Calculated properties

Task: estimate the WC result for AgZn5 [P-62m].
Answer: density of states within about 0.2 eV of the Fermi level 0.162 states/eV per atom

Task: estimate the r²SCAN-L result for MoPtAl2 [P4/mmm] (under biaxial strain of -3% in the (001) plane).
Answer: volume 15 Å³ per atom

Task: estimate the WC result for Cd2Hg3ZnS6 [Cm].
Answer: formation energy -0.5 eV per atom

Q: What does DFT (PBEsol) give for Ca2SnF8 [C2/m]?
A: The lowest optical phonon at the zone centre (negative if imaginary) is 102.0 cm⁻¹, the mean electronic relative permittivity is 2.299 and the long-wavelength refractive index (mean over directions) is 1.516.

Q: What does Stillinger-Weber (force field) give for HgZnSTe [I2_12_12_1] (under uniaxial strain of +1.5% in the [001] direction)?
A: The energy relative to the unstrained cell is 0.907 meV/atom and the uniaxial stress, positive in tension is 0.730 GPa.

Experimentally, CuAlO2 (R-3m) has an electronic permittivity of 5.1 (single crystal, in the basal plane, fit to refractive-index dispersion from interference fringes).
Q: What does DFT (LDA) give for 2H-CuAlO2 [P63/mmc]?
A: The mean electronic relative permittivity is 5.708, the long-wavelength refractive index (mean over directions) is 2.389 and the birefringence (extraordinary less ordinary index) is -0.352.

Q: What does hybrid DFT (HSE06) give for Al5P2AsSb2 [R3m]?
A: The mean electron effective mass is 0.34 electron masses.

Task: estimate the hybrid DFT (HSE06) result for In2S2Te [I4_1md].
Answer: computed smallest direct gap 2.522 eV

Q: What does GAM give for cubic CsVF3?
A: The net magnetic moment is 0.0 μB per atom.

Task: estimate the DFT (LDA) result for TiCrC2 [R3m] (remark: doubtful: it includes the strain energy of another functional's geometry).
Answer: formation energy -0.4 eV per atom

Task: estimate the DFT (r2SCAN) result for BaY2S2Se2 [Cccm].
Answer: lowest optical phonon at the zone centre (negative if imaginary) -54.47 cm⁻¹, mean electronic relative permittivity 4.845 and long-wavelength refractive index (mean over directions) 2.201

Q: What does HISS give for Y2BiO2 [I4/mmm] (under uniaxial strain of +3% in the [100] direction)?
A: The lowest optical phonon at the zone centre (negative if imaginary) is 56.08 cm⁻¹.

Q: What does PET-MAD-S 1.6 (machine-learned potential) give for Mg3TaRh4 [R-3m]?
A: The shear modulus (Hill average) is 80.49 GPa, the Young's modulus (Hill average) is 203.1 GPa, the elastic constant C11 is 256.2 GPa, the elastic constant C12 is 91.34 GPa, the elastic constant C13 is 81.90 GPa and the elastic constant C33 is 253.9 GPa.

Task: estimate the DFT (r2SCAN) result for NaBaAgVSe4 [I-4].
Answer: volume 27 Å³ per atom

Task: estimate the hybrid DFT (HSE06) result for K3BiSe4 [Cmmm].
Answer: lowest optical phonon at the zone centre (negative if imaginary) 33.55 cm⁻¹

Task: estimate the r²SCAN+D3(BJ) result for Hf2TiS6 [P-3m1] (under biaxial strain of +2% in the (0001) plane).
Answer: energy relative to the unstrained cell 9.048 meV/atom and mean in-plane stress, positive in tension 3.292 GPa